Within HSE06, PtPd2 [#63] is found to have a cell volume per atom of 15 Å³ per atom.

When unstrained Li3NbO4 (C2/m) is measured, the volume is 9.39 Å³/atom (20 K, diffraction). Within PET-OMat-S+D3(BJ) (machine-learned potential), lithium orthoniobate (Li3NbO4) [#139] (-1.5% isotropic strain within the (110) plane) is found to have a cell volume per atom of 9 Å³ per atom.

Within PBEsol, SrPtZn2 [#160] is found to have a B0 of 63 GPa.

In the lab, CaI2 (P-3m1) shows a band gap of 6.0 eV. Within HSE06, calcium iodide (CaI2) [#189] is found to have a calculated energy band gap of 3.8 eV.